AuSb2H4F16 (P-1): theory against experiment

Volume
- calculated, r2SCAN+rVV10: 11.93 Å³/atom
- expt.: 12.93 Å³/atom (diffraction)